H3 Ru1 Y1 in Pm-3m | r²SCAN | cell volume per atom: 9.6 Å3/atom
Al1 Nb1 O6 Pb1 Sr1 in P4/nmm | r²SCAN | cell volume per atom: 11.9 Å3/atom
Bi2 Ge1 Se3 Te1 in R3m | r²SCAN+rVV10 | cell volume per atom: 28.3 Å3/atom
I1 La2 P1 in R-3m | r²SCAN | cell volume per atom: 31.6 Å3/atom
Ca1 Cd2 Sb2 in P-3m1 | r²SCAN+rVV10 | cell volume per atom: 28.4 Å3/atom; vs experimental value: volume 28.44 Å³/atom (diffraction)
CaBiI in P4/nmm | optB86b-vdW | cell volume per atom: 32.1 Å3/atom
S1 Se1 Ta1 in P63mc | r²SCAN+D4 | cell volume per atom: 21.2 Å3/atom
half-Heusler MgCuSb in F-43m | HSE06 | cell volume per atom: 19.9 Å3/atom; vs experimental value: volume 19.55 Å³/atom (diffraction)
LiAlH4 (lithium aluminum hydride) in I41/a | r²SCAN | cell volume per atom: 8.9 Å3/atom; vs experimental value: LiAlH4 (P21/c): volume 11.47 Å³/atom (diffraction)
WReAl in P4/mmm | r²SCAN | cell volume per atom: 14.8 Å3/atom
Ba2 S6 Th1 in P42/nmc | r²SCAN+rVV10 | cell volume per atom: 26.9 Å3/atom; vs experimental value: volume 26.68 Å³/atom (100 K, diffraction)
O5 Sr3 in C2/m | r²SCAN | cell volume per atom: 14.9 Å3/atom
Se4 Sn1 Ta2 in R-3m | r²SCAN+rVV10 | cell volume per atom: 22.8 Å3/atom
NdRu2Rh2B4 in P-4 | r²SCAN+rVV10 | cell volume per atom: 12.5 Å3/atom
CsSrPSeS3 in Pnma | r²SCAN+rVV10 | cell volume per atom: 27.5 Å3/atom
Sr2(BH4)I3 in P3m1 | LDA | cell volume per atom: 22.6 Å3/atom
La4GeI5 in C2/m | PBEsol | cell volume per atom: 37.0 Å3/atom
BaHI in P4/nmm | rev-vdW-DF2 | cell volume per atom: 28.2 Å3/atom; vs experimental value: volume 28.73 Å³/atom (diffraction)
Ta4O5 in Cmmm | r²SCAN+rVV10 | cell volume per atom: 12.1 Å3/atom
ZnAs2O3Cl2 in Pnma | r²SCAN+D4 | cell volume per atom: 17.4 Å3/atom
SrBr2·H2O in Pnma | r²SCAN+rVV10 | cell volume per atom: 18.5 Å3/atom
Cu2 K1 Sb4 in Fddd | r²SCAN+rVV10 | cell volume per atom: 28.6 Å3/atom
Au2 Y1 Zr1 in Fm-3m | PBEsol | cell volume per atom: 20.8 Å3/atom
NiO2 (nickel dioxide) in Pnnm | r²SCAN+rVV10 | cell volume per atom: 8.4 Å3/atom